{"formula": "Ga2BC2", "sg": "I4/mmm", "xc": "DFT (PBEsol)", "lattice constant a [Å]": 3.264, "lattice constant c [Å]": 10.13, "density [g/cm³]": 5.360, "mean distance to the nearest neighbour [Å]": 1.691}
{"formula": "zinc-blende GaAs", "case": "+2% biaxial strain in the (001) plane, other dimensions held", "xc": "DFT (PBE)", "remark": "without LO-TO splitting", "highest zone-center phonon [cm⁻¹]": 244, "experimental value": "unstrained GaAs (F-43m): highest zone-centre phonon 269.1 cm⁻¹ (polycrystal, 295 K, micro-Raman)"}
{"formula": "Pb3SnHf2O9", "sg": "P4/mmm", "xc": "r2SCAN meta-GGA", "remark": "doubtful", "electron effective mass [electron masses]": 0.30}
{"formula": "ScYO3", "sg": "R32", "xc": "r2SCAN meta-GGA", "remark": "doubtful", "hole mass (harmonic mean over directions) [m_e]": 1.955}
{"formula": "HfSi3C2Ge2", "sg": "Cmm2", "xc": "DFT (PBE)", "formation energy [eV per atom]": 0.19}
{"formula": "Sc2InN3", "sg": "P-3m1", "case": "+3.6% shear strain between [0001] and [1-100]", "xc": "MACE-MPA-0 (machine-learned potential)", "energy relative to the unstrained cell [meV/atom]": 5.053, "shear stress [GPa]": 3.762}
{"formula": "ordered Hf0.25Ti0.25Zr0.5O2", "sg": "Immm", "xc": "r2SCAN meta-GGA", "lowest optical phonon at the zone centre (negative if imaginary) [cm⁻¹]": 61.06}
{"formula": "ordered Na0.5Li0.5Ta0.5Nb0.5O3", "sg": "R3", "case": "+3.6% uniaxial strain along [0001], other dimensions held", "xc": "DFT (PBE)", "remark": "doubtful", "hole mass (harmonic mean over directions) [m_e]": 3.663}
{"formula": "Co2AlBi", "sg": "P21", "xc": "PET-MAD-S 1.6 (machine-learned potential)", "volume [Å³ per atom]": 14.7}
{"formula": "HfMoO5", "sg": "Pm", "case": "+3% biaxial strain in the (001) plane", "xc": "HSE06@PBE", "theoretical band gap [eV]": 2.32}
{"formula": "KBe2BO3F2", "sg": "R32", "xc": "DFT (PBEsol)", "volume [Å³ per atom]": 11.8, "experimental value": "volume 11.78 Å³/atom (diffraction)"}
{"formula": "ordered Hf0.25Zr0.5Ti0.25S2", "sg": "Pmm2", "xc": "SCAN", "largest spin moment on one atom [μB]": 0.134}